Benchmark for Li2Pt (P6/mmm)

Volume. Calculations give 13.12 Å³/atom with PBEsol, 13.52 Å³/atom with PET-OMat-S (machine-learned potential), 12.85 Å³/atom with LDA, 13.62 Å³/atom with PBE, 13.4 Å³/atom with HSE06, 13.34 Å³/atom with PET-MAD-S 1.6 (machine-learned potential), 13.38 Å³/atom with WC and 13.32 Å³/atom with r²SCAN. In the lab it is 13.52 Å³/atom (diffraction) and 13.46 Å³/atom (diffraction).

Lattice constant c. Calculations give 2.647 Å with PBEsol. Measurements give 2.663 Å (powder X-ray diffraction), 2.661 Å (diffraction) and 2.655 Å (diffraction).

Lattice constant a. Calculations give 4.138 Å with PBEsol. In the lab it is 4.189 Å (powder X-ray diffraction) and 4.2 Å (diffraction).